Calculated properties

cubic GdPd3 (Pm-3m)
functional: optB86b-vdW
volume: 17.3 Å³/atom
lab value: volume 16.98 Å³/atom (diffraction)

Al2Mo3O12 (P21/c)
functional: DFT-PBEsol
volume: 15.4 Å³/atom

orthorhombic Th2Se5 (Pbcn)
functional: r2SCAN+D4
volume: 24.4 Å³/atom
lab value: volume 24.07 Å³/atom (diffraction)

tetragonal La3Si2 (P4/mbm)
functional: r2SCAN+D3
volume: 27.7 Å³/atom

δ-YH2
functional: BEEF-vdW
volume: 11.8 Å³/atom
lab value: volume 12.02 Å³/atom (diffraction)

monoclinic In4(P2S6)3 (P21/c)
functional: DFT (r2SCAN)
volume: 23.6 Å³/atom
lab value: volume 22.39 Å³/atom (diffraction)

omeiite (OsAs2) (Pnnm)
functional: B3LYP
volume: 17.7 Å³/atom
lab value: volume 16.82 Å³/atom (diffraction)

matlockite-type BaClF (P4/nmm)
functional: hybrid DFT (HSE06)
volume: 23.6 Å³/atom
lab value: volume 23.25 Å³/atom (diffraction)

tetragonal Zn3P2
functional: RPBE
volume: 19.5 Å³/atom
lab value: volume 18.59 Å³/atom (diffraction)

monoclinic LuCd4O(BO3)3 (Cm)
functional: r2SCAN+D3
volume: 11.6 Å³/atom
lab value: volume 11.77 Å³/atom (293 K, diffraction)

marcasite-type RuSb2
functional: revPBE
volume: 22.1 Å³/atom
lab value: volume 21.05 Å³/atom (diffraction)

1T-ZrS2
functional: PET-OMat (a learned potential that was trained on PBE), at its own relaxed structure and not DFT's
volume: 25.4 Å³/atom